| crystal | symmetry | method | remark | result | measured |
|---|---|---|---|---|---|
| K5TcO4F2 | #38 | HSE06 | - | calculated minimum direct band gap 2.69 eV | - |
| MgCdCr4O8 | #216 | HSE06 | - | calculated minimum direct band gap 4.34 eV | - |
| LiSc5S8 | #216 | HSE06 | - | calculated minimum direct band gap 2.77 eV; calculated Eg (with SOC) 2.74 eV | - |
| Rb2Mo2O7 | #40 | HSE06 | - | calculated minimum direct band gap 4.87 eV; calculated Eg (with SOC) 4.82 eV | - |
| LiB2AsO6 | #148 | HSE06 | - | calculated minimum direct band gap 5.94 eV; calculated Eg (with SOC) 5.71 eV | - |
| K2BaCeF8 | #119 | HSE06 | - | calculated minimum direct band gap 4.81 eV; calculated Eg (with SOC) 4.65 eV; calculated lowest direct bandgap including spin-orbit interaction 4.66 eV | - |
| BaSrYBiO6 | #216 | HSE06 | - | calculated minimum direct band gap 3.97 eV; calculated Eg (with SOC) 4.00 eV; calculated lowest direct bandgap including spin-orbit interaction 4.00 eV | - |
| SrUCl6 | #148 | HSE06 | - | calculated minimum direct band gap 3.34 eV | - |
| SrCaSiO4 | #11 | r2SCAN | - | calculated minimum direct band gap 5.36 eV | - |
| RbRuF5 | #15 | r2SCAN | - | calculated minimum direct band gap 0.73 eV | - |
| palmierite-type Sr3(PO4)2 | - | GW (G₀W₀@r²SCAN) | - | calculated minimum direct band gap 8.94 eV; quasiparticle renormalization factor Z at the VBM 0.81; quasiparticle weight at the conduction band minimum 0.87; calculated Eg (with SOC) 8.77 eV; calculated lowest direct bandgap including spin-orbit interaction 8.94 eV | - |
| C5H4AgN2O6Re | #14 | HSE06 | - | calculated minimum direct band gap 2.82 eV; calculated Eg (with SOC) 2.79 eV; calculated lowest direct bandgap including spin-orbit interaction 2.79 eV | - |
| BaZn2O3 | #71 | GW (G₀W₀@r²SCAN) | - | calculated minimum direct band gap 4.11 eV; quasiparticle renormalization factor Z at the VBM 0.77; quasiparticle weight at the conduction band minimum 0.83; calculated Eg (with SOC) 3.54 eV; calculated lowest direct bandgap including spin-orbit interaction 4.10 eV | - |
| KTl(HF2)2 | #97 | HSE06 | - | calculated minimum direct band gap 6.48 eV; calculated Eg (with SOC) 5.47 eV; calculated lowest direct bandgap including spin-orbit interaction 5.80 eV | - |
| SnB2O3F2 | #157 | GW (G₀W₀@r²SCAN) | - | calculated minimum direct band gap 7.49 eV; quasiparticle renormalization factor Z at the VBM 0.82; quasiparticle weight at the conduction band minimum 0.85; calculated Eg (with SOC) 7.22 eV; calculated lowest direct bandgap including spin-orbit interaction 7.43 eV | band gap = 5.1 eV (powder, UV-vis reflectance) |
| InNbO4 | #65 | HSE06 | - | calculated minimum direct band gap 3.58 eV; calculated Eg (with SOC) 3.58 eV | - |
| Rb4AsBr | #15 | HSE06 | - | calculated minimum direct band gap 0.49 eV; calculated Eg (with SOC) 0.27 eV; calculated lowest direct bandgap including spin-orbit interaction 0.46 eV | - |
| CsICl4 | #15 | HSE06 | - | calculated minimum direct band gap 3.49 eV; calculated Eg (with SOC) 3.40 eV; calculated lowest direct bandgap including spin-orbit interaction 3.41 eV | - |
| Na4SrBr6 | #63 | HSE06 | - | calculated minimum direct band gap 5.41 eV; calculated Eg (with SOC) 5.28 eV; calculated lowest direct bandgap including spin-orbit interaction 5.28 eV | - |
| NaLi2SbCl6 | #146 | r2SCAN | - | calculated minimum direct band gap 3.84 eV; calculated Eg (with SOC) 3.66 eV | - |
| LiGaGeO4 | #148 | HSE06 | - | calculated minimum direct band gap 4.77 eV; calculated Eg (with SOC) 4.75 eV | - |
| LaGd3O4Br4 | #38 | r²SCAN+rVV10 | - | calculated minimum direct band gap 4.24 eV | - |
| PrAl3Br12 | #152 | HSE06 | 4f levels left out | calculated minimum direct band gap 4.61 eV | - |
| Ag2HgO4 | I41/a | HSE06 | - | calculated minimum direct band gap 1.90 eV; calculated Eg (with SOC) 1.87 eV; calculated lowest direct bandgap including spin-orbit interaction 1.87 eV | - |
| C14H12N2O3S | #2 | HSE06 | - | calculated minimum direct band gap 3.34 eV; calculated Eg (with SOC) 3.28 eV | - |
| SrFeF4 | #140 | HSE06 | - | calculated minimum direct band gap 4.41 eV | - |
| CsAgLaBr6 | #5 | HSE06 | - | calculated minimum direct band gap 1.32 eV | - |
| LaSc3Se6 | P21/m | r2SCAN | - | calculated minimum direct band gap 0.68 eV | - |
| SiO2 | #2 | HSE06 | - | calculated minimum direct band gap 7.66 eV; calculated Eg (with SOC) 7.63 eV | SiO2 (P42/mnm): optical gap = 8.75 eV (single crystal, 290 K, optical absorption threshold); SiO2 (phase not stated): band gap = 9.0 eV (indirect) |
| Tl4Bi2S5 | #62 | HSE06 | - | calculated minimum direct band gap 1.48 eV; calculated Eg (with SOC) 1.08 eV; calculated lowest direct bandgap including spin-orbit interaction 1.15 eV | - |
| Cs2EuF5 | #12 | HSE06 | - | calculated minimum direct band gap 5.13 eV | - |
| Bi2S2ICl | #25 | HSE06 | - | calculated minimum direct band gap 2.05 eV; calculated Eg (with SOC) 0.96 eV; calculated lowest direct bandgap including spin-orbit interaction 1.38 eV | - |